- tetragonal Sr-Ca-Co-Sn compound SrCaCo8Sn4 [I422, No. 97]: DFT (PBEsol) calculated E_gap 0.0 eV
- orthorhombic Fe-Co-Ni compound FeCoNi4 [Pmmm, No. 47]: DFT (PBEsol) calculated E_gap 0.0 eV
- monoclinic C5H5I3GaN [P2_1/c, No. 14]: DD-RSH-CAM calculated E_gap 5.3 eV
- trigonal Fe-Mn compound Fe2Mn [P-3m1, No. 164]: DFT (r2SCAN) calculated E_gap 0.0 eV
- orthorhombic Cd8SeTe7 [Pmm2, No. 25], in the unit cell of Hg8SeTe7: DFT (r2SCAN) calculated E_gap 1.0 eV
- hexagonal Cs4Rb2SbP [P-6m2, No. 187]: PBEsol+D3(BJ) (remark: doubtful: the gap is so narrow that the bands may be crossed or inverted) calculated E_gap 0.1 eV
- rhombohedral Hf5ZrSe3 (hafnium zirconium selenide) [R3, No. 146]: DFT (PBEsol) calculated E_gap 0.0 eV
- rhombohedral Sc-Fe-Co compound Sc2FeCo3 [R-3m, No. 166], (0001) plane strained biaxially by -0.8%: hybrid DFT (HSE06) calculated E_gap 0.0 eV
- rhombohedral CuSiO3 [R-3, No. 148]: MS1 calculated E_gap 0.0 eV [experiment: CuSiO3 (dehydrated dioptase, R-3): band gap 3.52 eV (powder, 300 K, UV-VIS reflectance)]
- orthorhombic GeO [Cmc2_1, No. 36]: hybrid DFT (HSE06) calculated E_gap 2.7 eV
- trigonal In3AlGa2P3Sb3 [P31m, No. 157]: r2SCANh calculated E_gap 0.8 eV
- SnPt3S8 [C2/m], -2.4% biaxial strain in the (100) plane: DFT (LDA) calculated E_gap 0.9 eV
- tetragonal Hg2MgTe3 (mercury magnesium telluride) [I4/mmm, No. 139]: DFT (LDA) calculated E_gap 0.0 eV
- tetragonal Pd-Cu-Ag-In compound Pd8CuAgIn6 [I4/mmm, No. 139]: SOGGA calculated E_gap 0.0 eV
- GdNi2P2 [I4/mmm], +1.6% uniaxial strain along [100]: DFT (r2SCAN) calculated E_gap 0.0 eV
- orthorhombic CaRhSe3 (calcium rhodium selenide) [Cmcm, No. 63]: WC calculated E_gap 0.0 eV
- tetragonal U-Rh-Ga compound URhGa5 [P4/mmm, No. 123], uniaxial strain ∥ [100]: +2.4%, transverse dimensions constant: MS1 calculated E_gap 0.0 eV
- tetragonal Zr2OF5 [I4/mmm, No. 139]: BEEF-vdW calculated E_gap 0.0 eV
- cubic Ca-Co compound Ca8Co [Fm-3m, No. 225], +1.5% axial strain in the [110] direction: HSE12s calculated E_gap 0.0 eV
- orthorhombic Ru-Co-Ag-Al compound Ru2CoAgAl6 [Amm2, No. 38], 10 GPa: hybrid DFT (HSE06) calculated E_gap 0.0 eV
- monoclinic S2As2O9 [P2_1/c, No. 14], 1 GPa: r2SCAN+D3(BJ) calculated E_gap 4.9 eV
- monoclinic HgAlGaSe2Te2 [C2, No. 5]: evGW0@r2SCAN calculated E_gap 2.1 eV
- hexagonal Zr2AlO (zirconium aluminum oxide) [P6_3/mmc, No. 194], in the unit cell of Ti2AlO: GAM calculated E_gap 0.0 eV
- tetragonal Fe-Rh-Zn compound FeRh2Zn [P4/mmm, No. 123]: DFT (PBEsol) calculated E_gap 0.0 eV
- cubic Hg4P6N12O [I-43m, No. 217]: DFT (r2SCAN) calculated E_gap 1.3 eV
- tetragonal Bi4Ti3O12 (bismuth titanium oxide) [I4/mmm, No. 139]: hybrid DFT (HSE06) calculated E_gap 2.9 eV [experiment: Bi4Ti3O12 (phase not stated): band gap 3.1 eV]
- rhombohedral LiScZr2O6 (lithium scandium zirconium oxide) [R3, No. 146]: DFT (r2SCAN) calculated E_gap 4.9 eV
- post-perovskite CaPtO3, shear strain of +1.5% between the [100] and [010] directions: hybrid DFT (HSE06) calculated E_gap 3.0 eV
- tetragonal Pt-Pd-Ga compound Pt4Pd4Ga [I4/mmm, No. 139]: HSEsol calculated E_gap 0.0 eV
- Cr3Si-type Mo3Pt, (001) plane strained biaxially by -1%: DFT (PBEsol) calculated E_gap 0.0 eV [experiment: unstrained Mo3Pt (A15, Pm-3n): band gap 0 eV (a metal, no gap)]
- trigonal CaCu2AsSb [P3m1, No. 156]: hybrid DFT (HSE06) calculated E_gap 0.0 eV
- monoclinic TaTiSi4 (tantalum titanium silicide) [P2/c, No. 13], (100) biaxial strain, ε∥ = +1.5%, ε⊥ = 0: hybrid DFT (HSE06) calculated E_gap 0.0 eV